Q: What does GGA-PBEsol give for Zn2Ga3AlO8 in R-3m?
A: The calculated band-gap energy is 2.79 eV.

Q: What does PBE0 give for anatase-type zirconia in I41/amd?
A: The calculated band-gap energy is 6.35 eV.
Measurements on ZrO2 (P21/c) find a band gap of 5.5 eV.

Task: estimate the PBE+U result for sodium chromite (NaCrO2) in C2/m.
Answer: calculated band-gap energy 3.16 eV

Q: What does GGA-PBEsol give for Si8C3Ge5 in Cm (+2.4% biaxial strain in the (001) plane)?
A: The calculated band-gap energy is 0.00 eV.

Task: estimate the MS2 result for nitratine (sodium nitrate) in R-3c (+0.5% uniaxial strain along [11-20]).
Answer: calculated band-gap energy 3.60 eV

Task: estimate the GGA-PBE result for Ag3CdNiSe4 in P-43m (+1% uniaxial strain along [001]).
Answer: calculated band-gap energy 0.00 eV

Task: estimate the HSE06@PBE result for Cs6O2BrI in P4/mmm.
Answer: calculated band-gap energy 1.64 eV

Q: What does HSE06+D3(BJ) give for MgZn3O4 in Cm (+3% uniaxial strain along [001])?
A: The calculated band-gap energy is 2.88 eV.
When MgZn3O4 (alloy, P63mc) is measured, the band gap is 3.83 eV (film, optical absorption).

Task: estimate the PW91 result for cubic Ba2BiTaO6 in Fm-3m.
Answer: calculated band-gap energy 2.71 eV
When Ba2BiTaO6 (R-3) is measured, the band gap is 3.2 eV (film, 40 nm, optical absorption).

Q: What does HSE give for ZnPbPAs in P3m1 (on the lattice of ZnSnPAs)?
A: The calculated band-gap energy is 0.00 eV.

Q: What does GGA-PBE give for MgZn5O6 in P3m1 (+1.6% biaxial strain in the (10-10) plane)?
A: The calculated band-gap energy is 0.88 eV.

Task: estimate the GW (G₀W₀@PBE) result for InAlN2 in P3m1.
Answer: calculated band-gap energy 1.82 eV
Measurements on Al0.5In0.5N (alloy, wurtzite, P63mc) find an optical gap of 2.56 eV (film, sputtered on sapphire, degenerate n-type 10^20-10^21 cm-3, Burstein-Moss shifted).

Q: What does WC give for HfZrVN3 in P3m1 (-2.4% biaxial strain in the (0001) plane) (remark: doubtful)?
A: The calculated band-gap energy is 0.00 eV.

Q: What does HSE give for Au2GeS3 in Cc?
A: The calculated band-gap energy is 0.85 eV.

Task: estimate the WC result for HgZnSeTe in P3m1 (on the lattice of CdZnSeTe).
Answer: calculated band-gap energy 0.00 eV

Q: What does PBE0@PBE give for CsHgSbSe3 in Cmc21 (+2% biaxial strain in the (100) plane)?
A: The calculated band-gap energy is 2.24 eV.
Measurements on unstrained CsHgSbSe3 (orthorhombic) find a band gap of 1.65 eV.

Task: estimate the HSE result for Al3V3N8 in Pm (+1.5% biaxial strain in the (100) plane).
Answer: calculated band-gap energy 1.09 eV

Task: estimate the GGA-PBE result for VCo3N in Pm-3m (+1.5% biaxial strain in the (001) plane).
Answer: calculated band-gap energy 0.00 eV

Task: estimate the r²SCAN result for Sr2TiNbO6 in P4/mmm (+2.4% biaxial strain in the (100) plane).
Answer: calculated band-gap energy 0.00 eV

Q: What does r²SCAN give for an ultrathin sheet of molybdenum ditelluride (MoTe2)?
A: The calculated band-gap energy is 1.12 eV.

Q: What does TASK give for KMgSb in P4/nmm (-3% biaxial strain in the (001) plane, other dimensions held)?
A: The calculated band-gap energy is 2.73 eV.

Q: What does HSE06@PBE give for BiSbSe3 in Cc (+2% biaxial strain in the (100) plane)?
A: The calculated band-gap energy is 1.19 eV.

Q: What does r²SCAN give for SnGe2O6 in C222 (at 2.5 GPa)?
A: The calculated band-gap energy is 3.37 eV.

Task: estimate the HSE06@PBE result for cadmium gallium selenide (CdGa2Se4) in P1.
Answer: calculated band-gap energy 1.48 eV
In the lab, CdGa2Se4 (I-4) shows a band gap of 2.43 eV.